Simulation summary

orthorhombic rubidium germanium bromide in Pna21 / r2SCAN+rVV10 / volume: 33.9 Å³/atom; vs measured: volume 34.80 Å³/atom (diffraction)
TiVP in Pnma / r2SCAN / volume: 13.4 Å³/atom
beta-Cu2V2O7 in C2/c / r2SCAN / volume: 13.3 Å³/atom; vs measured: volume 13.30 Å³/atom (diffraction)
monoclinic W2BaTeO9 in P21 / r2SCAN / volume: 14.1 Å³/atom; vs measured: volume 13.97 Å³/atom (293 K, diffraction)